| crystal | symmetry | observed | functional | remark | cell volume per atom [A^3/atom] |
|---|---|---|---|---|---|
| Sc3SiN | P4/mbm | - | r²SCAN+rVV10 | - | 16.2 |
| Mg3Mn3Se4Te2 | P3m1 | - | MACE-MPA-0 (machine-learned potential) | not the ground state | 28.8 |
| RuIr3 | Fmmm | - | DFT-PBEsol | - | 13.9 |
| Sr2TiO4 (distrontium titanate) | Pbam | Sr2TiO4 (I4/mmm): volume 13.58 Å³/atom (diffraction) | r²SCAN+rVV10 | - | 13.6 |